Computed values

HSE12s+SOC predicts that Ni<sub>2</sub>ScGe<sub>2</sub> [I4/mmm] has a calculated E<sub>g</sub> of 0.0 eV.

DFT-r2SCAN predicts that LiSr2NSe [P4/mmm] has a calculated E<sub>g</sub> of 0.5 eV.

DFT-r2SCAN gives HfCu<sub>2</sub>Zn [P4/mmm] (same cell size and shape as HfIr<sub>2</sub>Zn) a calculated E<sub>g</sub> of 0.0 eV.

HSE06+D3(BJ) gives α-PtO<sub>2</sub> [P6<sub>3</sub>mc] (under biaxial strain of +2% in the (0001) plane, other dimensions fixed) a calculated E<sub>g</sub> of 2.8 eV. In experiments on PtO2 (P-3m1), the band gap is 1.8 eV (nanostructure, quoted from Jin et al.).

DFT-r2SCAN gives Ca<sub>2</sub>HgI<sub>4</sub> [R-3m] a calculated E<sub>g</sub> of 3.5 eV.

rVV10 gives Hg<sub>3</sub>GeS<sub>4</sub> [P1] (remark: doubtful) a calculated E<sub>g</sub> of 1.3 eV.

r2SCAN+rVV10 predicts that CoSiSO<sub>2</sub> [Pmc2<sub>1</sub>] (at 4 GPa) has a calculated E<sub>g</sub> of 0.8 eV.

WC gives HfZnIn<sub>2</sub> [P4/mmm] a calculated E<sub>g</sub> of 0.0 eV.

DFT-HSE06 predicts that RbK4CuO2Se [P4/mmm] has a calculated E<sub>g</sub> of 2.6 eV.

HISS gives In<sub>2</sub>Al<sub>5</sub>As<sub>4</sub>Bi<sub>3</sub> [R3m] (+1.6% uniaxial deformation along [1-100]) a calculated E<sub>g</sub> of 0.0 eV.

DFT-HSE06 gives Ca<sub>4</sub>TeSeF<sub>4</sub> [Cmmm] (under biaxial strain of +3% in the (001) plane, other dimensions fixed) a calculated E<sub>g</sub> of 2.8 eV.

evGW@r2SCAN predicts that wurtzite CdSe [P63mc] (+2% uniaxial strain along [1-100], other dimensions held) has a calculated E<sub>g</sub> of 1.6 eV. In the lab, unstrained CdSe (α, P63mc) shows a band gap of 1.74 eV (298 K).

HISS gives vacancy-ordered double perovskite Rb<sub>2</sub>PbCl<sub>6</sub> [Fm-3m] (same cell size and shape as Rb<sub>2</sub>PoCl<sub>6</sub>) a calculated E<sub>g</sub> of 3.0 eV.

evGW0@PBEsol gives PbTi2O5 [Pmmn] (at 6 GPa) a calculated E<sub>g</sub> of 4.1 eV.

r2SCAN+rVV10 predicts that Mo<sub>2</sub>ReSSe<sub>5</sub> [Cm] (under biaxial strain of -2.4% in the (001) plane, other dimensions fixed) has a calculated E<sub>g</sub> of 0.0 eV.

GW (G₀W₀@PBEsol) predicts that Mg<sub>2</sub>HgZn<sub>5</sub>S<sub>8</sub> [P3m1] has a calculated E<sub>g</sub> of 2.0 eV.